Simulation summary

[GGA-PBE] hexagonal CdSe: theoretical minimum direct band gap = 0.674 eV [experiment: band gap 1.74 eV (hexagonal)]
[GGA-PBE] cubic Ta [#229]: νH = 0.344, longitudinal sound velocity vl (polycrystalline) = 4.177 km/s, transverse sound velocity vt of the polycrystalline aggregate = 2.035 km/s, Debye temperature from elastic wave velocities = 258.4 K [experiment: Poisson's ratio 0.342 (bcc, 298 K), longitudinal speed of sound 4159 m/s, or 4.159 km/s (293 K), transverse speed of sound 2090 m/s (isotropic, derived from tabulated elastic moduli), Debye temperature 240 K (bcc)]
[LDA] Al5GaTe2Se4, 2D sheet (remark: doubtful): electron band mass = 0.47 m0
[GGA-PBEsol] trigonal Co3PdAg5Sn3 [#156]: density ρ = 10.16 g/cm3, nearest-neighbor distance averaged over all atoms = 2.651 Å, cell length a = 4.452 Å, unit-cell edge length c = 11.22 Å, average distance d_avg from Co to the 8 nearest atoms = 2.715 Å, average distance d_avg from Pd to the 8 nearest atoms = 2.742 Å
[GGA-PBEsol] monoclinic In6SbAs4P [#8], neutral antimony self-interstitial (Sb_i), supercell of 36 atoms: max. displacement of host atoms = 1.363 Å
[PBE0@PBE] beta-Si3N4, (0001) facet, 5.9 Å slab: ionisation energy = 7.4 eV
[GGA-PBEsol] orthorhombic SrSnO3 [#74], bismuth substitutional on tin (Bi_Sn), substituted fraction x = 1/6: cell length a = 5.778 Å, cell length b = 8.145 Å, unit-cell edge length c = 5.824 Å, ⟨dNN⟩ (dopant site, 6-fold coordination) = 2.171 Å, lattice volume change on a per-atom basis = 3.077 %
[GGA-PBEsol] HfZrO4 [I41/a], neutral O interstitial, 24-atom cell, from the pure elements: formation energy E_f = 2.0 eV
[LDA] rock-salt ScN [Fm-3m]: volume per atom = 11 A^3/atom [experiment: volume 10.94 Å³/atom (diffraction)]
[GGA-PBE] 2H-CuInO2 [P63/mmc], (11-20) surface, 4.9 Å film: ionisation energy = 4.4 eV
[GGA-PBEsol] trigonal GaAlN2 [#156]: cell length a = 3.147 Å, unit-cell edge length c = 10.18 Å
[LAK] tetragonal LuH2 [#139], neutral lutetium vacancy (V_Lu), -2% biaxial strain in the (001) plane, 24-atom supercell: electronic DOS in a window of about ±0.4 eV centered on the Fermi energy = 0.175 states/eV per atom
[GGA-PBEsol] YNiC2 [Amm2]: volume per atom = 12 A^3/atom
[GGA-PBE] hexagonal WMoN2 [#194], neutral molybdenum vacancy (V_Mo), supercell of 32 atoms: mean outward NN displacement Δr around the defect = 0.004 Å, max. displacement of host atoms = 0.092 Å
[GGA-PBEsol] Ge3Si3N8 [R-3m], neutral Ge vacancy (4-fold site), 28-atom cell: mean outward NN displacement Δr around the defect = 0.162 Å, max. displacement of host atoms = 0.180 Å
[PBE+D3(BJ)] laitakarite (Bi4Se3), neutral selenium vacancy (V_Se) (6-fold site), Se-rich case, periodic cell with 28 atoms: formation energy E_f = 2.2 eV
[SCC-DFTB (tight binding)] R8 Si [R-3]: theoretical largest energy gap near the Fermi level = 0.660 eV, theoretical electronic gap between occupied and empty levels = 0.660 eV [experiment: Si (Fd-3m): band gap 1.11 eV (300 K)]
[GGA-PBEsol] hexagonal Li3Bi [#194], neutral lithium vacancy (V_Li) (11-fold site), supercell of 24 atoms (remark: doubtful): theoretical largest energy gap near the Fermi level = 0.488 eV [experiment: undoped Li3Bi (Fm-3m): band gap 0.7 eV (thermal gap)]
[SevenNet-l3i5 (machine-learned potential)] Ni4MnAl3 [Im-3m] (remark: not the ground state): volume per atom = 12 A^3/atom
[optB88-vdW] orthorhombic CoPd [#47], (110) facet, 4.2 Å slab: magnetic moment per atom = 1.1 μB/atom
[SevenNet-l3i5 (machine-learned potential)] monoclinic Mg5ZnO6 [#12], fluorine substitutional on oxygen (F_O) (next to 4 Mg and 2 Zn), substituted fraction x = 1/12: ΔE_sub = 1.0 eV
[GGA-PBE] AlSb, indium substitutional on aluminum (In_Al), substituted fraction x = 1/16 (remark: doubtful: it includes the strain energy of another functional's geometry): ΔE_sub = 0.2 eV
[r2SCAN+D3(BJ)] InGaSSe [P3m1] (remark: doubtful: it includes the strain energy of another functional's geometry): formation energy = -0.7 eV per atom
[GGA-PBE] monoclinic CsVAs2Te7 [#5], (100) facet, 15.9 Å slab: nearest-neighbor distance averaged over all atoms = 2.729 Å, distance between the top and bottom atomic planes of the slab = 14.14 Å, smallest interatomic separation = 2.517 Å